Formula, Symmetry, Case, Theory, Remark, Result, expt.
monoclinic Al2GaInN4, C2/m, "neutral N monovacancy (next to 3 Al, 2 Ga and 1 In), simulation box of 32 atoms", hybrid DFT (HSE06), -, calculated largest energy gap near the Fermi level 2.325 eV; calculated ε(lowest unoccupied) − ε(highest occupied) 0.000 eV, -
monoclinic La2Se3, P21/m, "neutral La self-interstitial, simulation box of 30 atoms", TASK, -, calculated largest energy gap near the Fermi level 1.484 eV; calculated ε(lowest unoccupied) − ε(highest occupied) 0.000 eV, undoped La2Se3 (I-43d): band gap = 2.3 eV
Pb4SnS4Se, C2/m, "neutral H interstitial, 30-atom cell", DFT (r2SCAN), -, calculated largest energy gap near the Fermi level 0.416 eV; calculated ε(lowest unoccupied) − ε(highest occupied) 0.000 eV, -
trigonal Ba2H2O2ClI, P3m1, "S dopant on a Cl site, site fraction 1/4", hybrid DFT (HSE06), -, calculated largest energy gap near the Fermi level 4.155 eV; calculated ε(lowest unoccupied) − ε(highest occupied) 0.324 eV; net spin magnetisation per cell 1 μ_B; maximum spin magnetic moment on a single atom 0.514 μ_B, -
SrPo, Fm-3m, "Te substituting for Po, 1 in 16", M06-2X, -, calculated largest energy gap near the Fermi level 4.531 eV; calculated ε(lowest unoccupied) − ε(highest occupied) 4.531 eV, -
triclinic Bi3Sb3Se2Te7, P1, "neutral Bi monovacancy (next to 1 Se and 5 Te), simulation box of 30 atoms", HSE06+D3(BJ), -, calculated largest energy gap near the Fermi level 0.563 eV; calculated ε(lowest unoccupied) − ε(highest occupied) 0.000 eV, -
double perovskite Ca3TeO6, -, -, hybrid DFT (HSE06), -, calculated largest energy gap near the Fermi level 5.536 eV; calculated ε(lowest unoccupied) − ε(highest occupied) 5.536 eV, -
cubic ZnO2, Pa-3, "Se dopant on an O site, site fraction 1/32", M08-HX, -, calculated largest energy gap near the Fermi level 7.039 eV; calculated ε(lowest unoccupied) − ε(highest occupied) 7.039 eV, "ZnO2 (Pa-3): band gap = 4.6 eV (nanostructure, optical absorption)"
monoclinic Cd3SSeTe, Cc, "Br dopant on a Te site, site fraction 1/6", DFT-PBEsol, -, calculated largest energy gap near the Fermi level 0.516 eV; calculated ε(lowest unoccupied) − ε(highest occupied) 0.000 eV, -
monoclinic Ge5Si2, Cm, -, DFT (LDA), -, calculated largest energy gap near the Fermi level 0.314 eV; calculated ε(lowest unoccupied) − ε(highest occupied) 0.314 eV, -
cubic MnFrF3, Pm-3m, "neutral Fr monovacancy, simulation box of 30 atoms", DFT-PBEsol, -, calculated largest energy gap near the Fermi level 2.700 eV; calculated ε(lowest unoccupied) − ε(highest occupied) 0.000 eV, -
rhombohedral AgNa2SbCl6, R3, "Mg dopant on an Ag site, site fraction 1/4", DFT-PBEsol, -, calculated largest energy gap near the Fermi level 1.876 eV; calculated ε(lowest unoccupied) − ε(highest occupied) 0.000 eV, -
Sr5S4Se, C2/m, "P substituting for S (site 2 of 2), 1 in 12", DFT-PBEsol, -, calculated largest energy gap near the Fermi level 1.722 eV; calculated ε(lowest unoccupied) − ε(highest occupied) 0.000 eV, -
monoclinic Zn3Cd2MgS6, Cm, -, DD-r²SCANH, -, calculated largest energy gap near the Fermi level 3.584 eV; calculated ε(lowest unoccupied) − ε(highest occupied) 3.584 eV, -
monoclinic Cr5KSe8, C2/m, -, hybrid DFT (HSE06), -, calculated largest energy gap near the Fermi level 0.926 eV; calculated ε(lowest unoccupied) − ε(highest occupied) 0.926 eV; maximum spin magnetic moment on a single atom 3.156 μ_B, -
monoclinic Bi2PdCs2, C2/c, "Rb dopant on a Cs site (18-fold site), site fraction 1/12", hybrid DFT (HSE06), -, calculated largest energy gap near the Fermi level 1.015 eV; calculated ε(lowest unoccupied) − ε(highest occupied) 1.015 eV, -
InGa6P7, R3, "Al substituting for Ga (site 1 of 2), 8.33% Al", DFT (r2SCAN), "doubtful: the k-points may have missed a band edge, or a crossing of bands", calculated largest energy gap near the Fermi level 1.927 eV; calculated ε(lowest unoccupied) − ε(highest occupied) 1.927 eV, -
3R-GaSe, -, -, B3LYP, -, calculated largest energy gap near the Fermi level 2.086 eV; calculated ε(lowest unoccupied) − ε(highest occupied) 2.086 eV, band gap = 2.0 eV
SnSi13, Imm2, "Ga substituting for Si (site 1 of 7), 1 in 26", hybrid DFT (HSE06), -, calculated largest energy gap near the Fermi level 0.579 eV; calculated ε(lowest unoccupied) − ε(highest occupied) 0.000 eV, -
rhombohedral MnRb4Br6, R-3c, -, HSE06+SOC, -, calculated largest energy gap near the Fermi level 4.445 eV; calculated ε(lowest unoccupied) − ε(highest occupied) 4.445 eV; maximum spin magnetic moment on a single atom 4.577 μ_B; maximum absolute m_orb over all atomic sites 0.004 μ_B, -
Ga9NAs8, P31m, "neutral As interstitial, 36-atom cell", hybrid DFT (HSE06), -, calculated largest energy gap near the Fermi level 0.691 eV; calculated ε(lowest unoccupied) − ε(highest occupied) 0.691 eV; net spin magnetisation per cell 1 μ_B; maximum spin magnetic moment on a single atom 0.332 μ_B, -
rhombohedral Zn3Hg2S3Se2, R3m, -, PBE0, -, calculated largest energy gap near the Fermi level 1.522 eV; calculated ε(lowest unoccupied) − ε(highest occupied) 1.522 eV, -
rhombohedral ScCsS2, R-3m, -, hybrid DFT (HSE06), -, calculated largest energy gap near the Fermi level 2.634 eV; calculated ε(lowest unoccupied) − ε(highest occupied) 2.634 eV, -
monoclinic BaN6, P21/m, -, HLE16, -, calculated largest energy gap near the Fermi level 4.474 eV; calculated ε(lowest unoccupied) − ε(highest occupied) 4.474 eV, -